Simulation summary

| Compound | Symmetry | Case | Method | Cell volume per atom [Å^3/atom] | experiment |
|---|---|---|---|---|---|
| ditantalum pentoxide | I4/mmm | at 7.5 GPa | DFT-PBEsol | 18.0 | Ta2O5 (Pmmm) at ambient pressure: volume = 12.73 Å³/atom (diffraction) |
| T2-Ta5B2Si | - | - | DFT-r2SCAN | 14.0 | - |
| trigonal tellurium | P3_121 | (0001) plane strained biaxially by -0.8% | PET-OMat-S+D3(BJ) (machine-learned potential) | 32.6 | unstrained Te (P3121): volume = 33.99 Å³/atom (diffraction) |
| Zr2Rh | I4/mcm | - | DFT-PBEsol | 19.2 | - |
| Y2NBr3 | Ibam | - | SevenNet-l3i5 (machine-learned potential) | 25.0 | - |
| magnesium germanium nitride | Ima2 | - | PET-OMat-S (machine-learned potential) | 13.8 | - |
| Mg3ZnO4 | P-43m | (001) plane strained biaxially by -1% | PET-OMat-S (machine-learned potential) | 12.2 | - |
| InGa4As5 | Imm2 | (001) plane strained biaxially by +1% | DFT-PBE | 25.1 | - |
| La4ZrSi2O12 | R-3 | - | DFT-r2SCAN | 11.8 | - |
| FeCo2Ni | P4/mmm | - | MACE-MPA-0 (machine-learned potential) | 11.3 | - |
| hexagonal lanthanum sesquioxide | P-3m1 | - | PET-OMat-S (machine-learned potential) | 16.6 | La2O3 (Ia-3): volume = 18.62 Å³/atom (diffraction) |
| alpha-GeTe | R3m | - | DFT (LDA) | 26.1 | GeTe (Fm-3m): volume = 26.81 Å³/atom (diffraction) |
| rock-salt SnTe | Fm-3m | - | DFT-PBEsol | 31.1 | volume = 31.11 Å³/atom (diffraction) |
| CuS | P42/mmc | - | SevenNet-0 (machine-learned potential) | 18.2 | CuS (P63/mmc): volume = 16.96 Å³/atom (295 K, diffraction) |
| ScInN2 | R-3m | +2.4% biaxial strain in the (0001) plane | WC | 12.4 | - |
| HfTa2NbN4 | P2/m | - | DFT-PBEsol | 10.7 | - |
| epsilon-diindium trisulfide | - | - | rev-vdW-DF2 | 22.8 | volume = 21.83 Å³/atom (diffraction) |
| gallium orthovanadate | Cmmm | - | DFT-PBE | 10.3 | - |
| KCuVN2 | P-4m2 | -1% uniaxial strain parallel to [110] | DFT-PBEsol | 14.9 | - |
| manganese(III) orthophosphate | Cmcm | (001) plane strained biaxially by -2% | SevenNet-0 (machine-learned potential) | 11.1 | - |
| GeInSbSe4 | I-4m2 | - | DFT-PBE | 26.3 | - |
| mercurous tellurite | Pma2 | at 2 GPa | r²SCAN+D3(BJ) | 17.9 | Hg2TeO3 (Pma2) at ambient pressure: volume = 19.69 Å³/atom (diffraction) |
| NbW2 | P-3m1 | - | DFT-PBEsol | 16.2 | - |
| scandium orthoaluminate | R-3c | - | DFT-PBEsol | 9.4 | ScAlO3 (Pnma): volume = 9.30 Å³/atom (293 K, diffraction) |
| TiSi | Cmmm | +1.5% uniaxial strain along [001] | PET-OMat-S (machine-learned potential) | 14.6 | - |
| Ba3CdV2O9 | P-3m1 | - | SevenNet-0 (machine-learned potential) | 14.0 | - |
| tetragonal barium metatitanate | P4mm | - | rev-vdW-DF2 | 13.2 | volume = 12.81 Å³/atom (298 K, diffraction) |
| Ir2Au2Ga3Al3 | Pm | -0.8% uniaxial strain parallel to [001] | PET-MAD-S 1.6 (machine-learned potential) | 16.5 | - |
| CoPd | R-3m | -0.5% uniaxial strain parallel to [0001] | DFT-PBEsol | 12.8 | - |
| Be3B2O6 | P4_2/mnm | -1% uniaxial strain parallel to [100] | PET-OMat-S+D3(BJ) (machine-learned potential) | 6.9 | - |
| Hf6AlSiC4 | P-6m2 | - | PET-OMat-S (machine-learned potential) | 15.0 | - |
| WHfSi2O8 | Imm2 | (001) plane strained biaxially by +1% | PET-OMat-S (machine-learned potential) | 10.4 | - |